{"compound": "Cu2Sn3", "space_group": "P-3m1, No. 164", "method": "DFT (LDA)", "near-Fermi-level density of states (DOS, window half-width ≈ 0.2 eV) [states/eV per atom]": 0.404}
{"compound": "CaYPt4Zn2", "space_group": "P-6m2", "method": "r²SCAN+SOC", "near-Fermi-level density of states (DOS, window half-width ≈ 0.2 eV) [states/eV per atom]": 0.398}
{"compound": "Ga2B6N5P3", "space_group": "P3m1, No. 156", "method": "M06", "calculated band gap [eV]": 2.13}
{"compound": "LaBiO2Te", "space_group": "I4mm, No. 107", "method": "DFT-PBEsol", "remark": "doubtful", "one-third of the trace of the high-frequency dielectric tensor": 10.82, "directionally averaged lattice thermal conductivity κL at 300 K [W/m·K]": 3.420, "lattice thermal conductivity perpendicular to the c axis at 300 K [W/m·K]": 4.357, "c-axis κ_lat at 300 K [W/m·K]": 1.546, "directionally averaged lattice thermal conductivity at 300 K without isotope scattering [W/m·K]": 3.450, "long-wavelength refractive index n∞ averaged over polarisation directions": 3.289}
{"compound": "RhAl3", "space_group": "C2/c, No. 15", "method": "r²SCAN+SOC", "volume [Å³/atom]": 14.5}
{"compound": "SrPb4S5", "space_group": "Immm, No. 71", "method": "DFT-PBEsol", "formation energy per atom [eV atom⁻¹]": -0.89}
{"compound": "KAg2YCl6", "space_group": "R-3", "system": "on the lattice of KAg2BiCl6", "method": "DFT-r2SCAN", "lowest q = 0 optical phonon frequency ν_opt (minus sign if imaginary) [cm-1]": 33.67, "one-third of the trace of the high-frequency dielectric tensor": 2.703, "long-wavelength refractive index n∞ averaged over polarisation directions": 1.644, "extraordinary minus ordinary refractive index": -0.174}
{"compound": "In2STeSe", "space_group": "Cc", "method": "DFT (LDA)", "remark": "doubtful: it includes the strain energy of another functional's geometry", "ΔH_mix relative to In2STe2 (Imm2) and In2SSe2 (Imm2) [meV per atom]": 2.306}
{"compound": "ordered Mg0.25Cd0.5Hg0.25S", "space_group": "I-42m, No. 121", "system": "under biaxial strain of -1% in the (001) plane", "method": "DFT-r2SCAN", "strain-induced change in total energy [meV per atom]": 0.743, "average in-plane normal stress (+ tensile, − compressive) [GPa]": -0.485}
{"compound": "Ba5Sb2OTe", "space_group": "P4/mmm, No. 123", "method": "DFT-PBEsol", "lowest q = 0 optical phonon frequency ν_opt (minus sign if imaginary) [cm-1]": -60.97}
{"compound": "chalcopyrite magnesium germanium phosphide", "system": "+2.4% uniaxial deformation along [001]", "method": "HISS", "calculated band gap [eV]": 2.56, "experiment": "unstrained MgGeP2 (sphalerite, F-43m): band gap = 2.0 eV"}
{"compound": "cadmium aluminum selenide", "space_group": "I-42m, No. 121", "method": "rMS-RPBEl", "volume [Å³/atom]": 26.9, "experiment": "CdAl2Se4 (I-4): volume = 25.20 Å³/atom (diffraction)"}
{"compound": "CsLiI2", "space_group": "P4/nmm", "method": "DFT-PBEsol", "calculated band gap [eV]": 3.54}
{"compound": "ordered SrS0.8Se0.2", "space_group": "C2/m, No. 12", "method": "DFT-PBEsol", "one-third of the trace of the high-frequency dielectric tensor": 4.963, "long-wavelength refractive index n∞ averaged over polarisation directions": 2.228}
{"compound": "Ba2Bi2O2Se3", "space_group": "C2/m", "method": "HLE16", "remark": "doubtful", "hole conductivity effective mass (directional harmonic mean) [m0]": 0.627}
{"compound": "ordered Ge0.5Sn0.5S1.5Te0.5", "space_group": "P3m1, No. 156", "method": "rVV10", "bulk modulus B0 [GPa]": 38}